crystal, space group, case, expt., functional, remark, result
TaNbN2, Imm2, -, -, PBE, -, compression modulus 326 GPa
alpha-PbO2-type germanium dioxide, -, -, GeO2 (P42/mnm): volume = 9.21 Å³/atom (diffraction), SevenNet-0+D3(BJ) (machine-learned potential), -, cell volume per atom 9 Å³ per atom
NbSi2C3, "P3m1, trigonal", "(11-20) surface, slab thickness = 6.3 Å", -, PBEsol, doubtful: the gap is so narrow that the bands may be crossed or inverted, calculated minimum direct energy gap 0.069 eV
Ti-W compound TiW7, "P2/m, monoclinic", "neutral W vacancy defect (site 3 of 4), 32-atom simulation cell, Ti-rich chemical potentials", -, PBE, -, formation enthalpy 3.9 eV
beta-lithium sulfate, -, -, volume = 11.70 Å³/atom (diffraction), PBE, -, cell volume per atom 12 Å³ per atom
Ga5AlAsSb5, "Cm, monoclinic", -, -, PBE, -, ΔH_f -0.2 eV per atom
nickel antimony sulfide, "P2_13, cubic", "(001) surface, slab thickness = 8.8 Å", -, r2SCAN, -, E_vac − E_F 4.7 eV
WRuIr2O8 (tungsten ruthenium iridium oxide), "Cmmm, orthorhombic", "neutral interstitial C, 24-atom cell, chemical potentials of the pure elements", -, optB88-vdW, doubtful: it includes the strain energy of another functional's geometry, formation enthalpy 2.8 eV
FeCoSi4 (iron cobalt silicide), "R-3m, rhombohedral", "(11-20) surface, slab thickness = 3.8 Å", -, PBE, doubtful, density of electronic states g(E) within roughly 0.2 eV on either side of the Fermi level 0.782 states/eV per atom
Mg2SSe, R-3m, "(11-20) surface, 3.8 Å film", -, MACE-MPA-0 (machine-learned potential), -, E_surf 0.5 J/m^2
WTiO4, Cmmm, "(010) surface, 10.3 Å film", -, r2SCAN, -, E_surf 1.0 J/m^2
Rb2Sn4Cl5Br5, "Cm, monoclinic", -, -, PBEsol, -, θ_D from elastic constants 166.8 K